First-principles data

epsilon-CoSi, uniaxially strained by +2% along [001] by MACE-MPA-0 (machine-learned potential) (remark: without LO-TO splitting) => highest zone-center phonon frequency 412 cm-1; vs measured: unstrained CoSi (P213): highest zone-centre phonon 420 cm⁻¹ (single crystal, infrared reflectivity)
Ta3Mo2VC6 in Pm, -4.5% biaxial strain in the (100) plane by PBE => density of states within about 0.4 eV of the Fermi level 0.435 states/eV per atom, energy relative to the unstrained cell 87.91 meV/atom, mean in-plane stress, positive in tension -29.85 GPa